| formula | symmetry | case | method | volume [Å³ per atom] | experiment |
|---|---|---|---|---|---|
| BaCaTi2O6 | P4/mmm | +2% uniaxial strain along [001] | r2SCAN+SOC | 12.2 | - |
| Ge3SiC2 | P3m1 | at 3 GPa | GFN1-xTB (tight binding) | 15.7 | - |
| Al₃TiO₆ | R3 | - | rev-vdW-DF2 | 9.2 | - |
| perovskite cadmium titanium oxide | Pnma | - | DFT-PBEsol | 10.9 | CdTiO3 (Pna21): volume 11.03 Å³/atom (diffraction) |
| Cd₄SeTe₃ | Pmm2 | - | AM05 | 32.7 | - |
| GaSc₆N₇ | Immm | - | PET-MAD-S 1.6 (machine-learned potential) | 11.0 | - |
| Rh2P | Fm-3m | - | rSCAN | 14.1 | volume 13.90 Å³/atom (diffraction) |
| CrFeLuO₄ | R3m | under uniaxial strain of +1.2% in the [0001] direction | CHGNet 0.3.0 (machine-learned potential) | 12.8 | - |
| cubic trivanadium silicide | - | at 12 gigapascals | DFT (LDA) | 11.7 | V3Si (Pm-3n) at ambient pressure: volume 13.15 Å³/atom (diffraction) |
| Pb7S6Se | C2/m | +2% uniaxial strain along [001] | DFT (r2SCAN) | 27.2 | - |
| TiGeSiO₆ | P2 | - | PET-OMAD-S (machine-learned potential) | 16.7 | - |
| WSiC₂ | P3m1 | at 4 gigapascals | PET-OMat-S (machine-learned potential) | 11.5 | - |
| Zn₂SeTe | P3m1 | - | Stillinger-Weber (force field) | 25.6 | - |
| cubic perovskite BTO | - | - | DFT-PBEsol | 12.5 | volume 13.61 Å³/atom (diffraction) |
| cubic Laves phase Cr₂Nb | - | biaxially strained by +2% in the (001) plane | DFT-PBE | 14.1 | unstrained Cr2Nb (Fd-3m): volume 14.13 Å³/atom (diffraction) |
| Zr₃GeO₈ | I4̄2m | biaxially strained by +0.8% in the (001) plane | rigid-ion Morse (force field) | 11.2 | unstrained Zr3GeO8 (I-42m): volume 10.91 Å³/atom (diffraction) |